DFT-PBEsol predicts that NbTiSr₂O₆ (space group P4/mmm, tetragonal) (strained +3% in shear between [110] and [001]) has a calculated band gap of 0.00 eV.
HSE06@PBE predicts that Sn₂OF₂ (space group C2/m, monoclinic) (-0.75% [001] uniaxial strain) (remark: doubtful: the k-points may have missed a band edge, or a crossing of bands) has a calculated band gap of 3.23 eV.
HSE06@PBE predicts that HfSi3C4 (space group P3m1) (at 20 GPa) has a calculated band gap of 1.78 eV.
DFT (LDA) gives ordered HgSe₀.₅Te₀.₅ (space group R3m, rhombohedral) (biaxially strained by +3% in the (101̄0) plane, cell otherwise fixed) a calculated band gap of 0.00 eV.
DFT-PBE predicts that ordered Sn₀.₂₅Si₀.₂₅Ge₀.₅ (space group Fmm2, orthorhombic) (biaxial ε∥ = +3%, (001) plane) has a calculated band gap of 0.00 eV.
DFT-HSE06 gives ordered AlAs₀.₄Sb₀.₆ (space group I4̄m2, tetragonal) (biaxially strained by +1.5% in the (001) plane, cell otherwise fixed) a calculated band gap of 1.46 eV.
HSE06@PBE predicts that AsAlO₃ (space group R3m, rhombohedral) (under 6 GPa) has a calculated band gap of 5.32 eV.
DFT-PBE gives ordered Hf₀.₅Zr₀.₅SiO₄ (space group I4̄m2, tetragonal) a calculated band gap of 4.60 eV.
DFT-r2SCAN gives Cd₇Pd₃ (space group Im3̄m, cubic) a calculated band gap of 0.00 eV.
DFT-r2SCAN gives Ti₂PbSrO₆ (space group P4/mmm, tetragonal) a calculated band gap of 2.31 eV. In the lab, Pb0.5Sr0.5TiO3 (alloy) shows an optical gap of 3.55 eV (film).
HSE06@PBE gives ordered Ge₀.₅Si₀.₅O₂ (space group P4̄2₁m, tetragonal) a calculated band gap of 4.55 eV.
r²SCANh gives Cs2SnClI5 (space group I4mm) a calculated band gap of 1.21 eV.
AM05 gives AgTaO3 (space group Pm-3m) a calculated band gap of 1.63 eV.
GW (G₀W₀@PBE) gives Se5S (space group P1) a calculated band gap of 1.78 eV.
DFT-r2SCAN predicts that B20 ruthenium monosilicide has a calculated band gap of 0.29 eV. In experiments on RuSi (P213), the band gap is 0.31 eV (activated resistivity).
r²SCAN+rVV10 predicts that orthorhombic PdSe2 (space group Pbca) has a calculated band gap of 0.00 eV. In the lab, it shows a band gap of 0.5 eV (layered pentagonal, optical transmission and reflection).
DFT-PBEsol predicts that Cd6S3Se2Te (space group Cm) (-1.5% uniaxial strain along [001], other dimensions held) has a calculated band gap of 0.49 eV.
r²SCAN+rVV10 predicts that PtNi3Ge4 (space group Pm) (on the lattice of PtNi3Si4) has a calculated band gap of 0.00 eV.
DFT-PBE predicts that magnesium metasilicate (MgSiO₃) (space group R32, rhombohedral) (+1.2% [11̄00] uniaxial strain) has a calculated band gap of 4.72 eV. Experiment gives unstrained MgSiO3 (enstatite, Pbca) a band gap of 8.8 eV (300 K, normal-incidence specular reflectance).
DFT-PBEsol gives ordered PbSe₀.₅Te₀.₅ (space group P4̄m2, tetragonal) a calculated band gap of 0.19 eV. As measured, PbSe0.5Te0.5 (alloy, Fm-3m) has a band gap of 0.3 eV (300 K, optical gap).
DFT-PBEsol predicts that a 2D sheet of boron nitride (BN) has a calculated band gap of 4.62 eV.
DFT-PBE predicts that ordered GeSn₁.₅Si₀.₅N₄ (space group Pm, monoclinic) has a calculated band gap of 0.83 eV.
DFT-HSE06 predicts that CaC2-type barium dioxide has a calculated band gap of 3.85 eV.
DFT-HSE06 gives ordered Ba₀.₅Sr₀.₅TiO₃ (space group Amm2, orthorhombic) (-4.5% [001] uniaxial strain) a calculated band gap of 3.10 eV. In experiments on Ba0.5Sr0.5TiO3 (alloy, Pm-3m), the optical gap is 3.2 eV (film, spin-coated at 8000 rpm on Si(100), annealed 850 C, reflectance Tauc plot).
PBE0@PBE gives ordered CdSe₀.₅S₀.₅ (space group P4̄m2, tetragonal) a calculated band gap of 2.36 eV.
HSE06@PBE predicts that WZrRb₂Cl₆ (space group P3̄m1, trigonal) has a calculated band gap of 0.86 eV.
HSEsol predicts that tetragonal lead titanium oxide (space group P4mm, tetragonal) (-1.6% [110] uniaxial strain) has a calculated band gap of 2.88 eV.
DFT-PBE gives Co3Ni3Sn4S4 (space group Cm) (+1.6% biaxial strain in the (001) plane) a calculated band gap of 0.00 eV.
DFT-HSE06 predicts that ordered In₀.₆Al₀.₄N (space group R3m, rhombohedral) has a calculated band gap of 1.40 eV. In the lab, In0.6Al0.4N (alloy, P63mc) shows an optical gap of 2.3 eV (film, 298 K, apparent gap, high residual carrier concentration, optical transmittance).
HSE06@PBE gives ordered Hf₀.₂₅Zr₀.₇₅O₂ (space group Pm, monoclinic) (biaxial ε∥ = +1.2%, (001) plane) a calculated band gap of 6.24 eV.
DFT-PBE gives Cr₄MgO₈ (space group F4̄3m, cubic) (spin polarization neglected) a calculated band gap of 0.00 eV.
DFT-PBEsol predicts that hexagonal zinc(II) sulfide has a calculated band gap of 2.15 eV. As measured, ZnS (P63mc) has a band gap of 3.91 eV (2H, 2 K, gap at Gamma).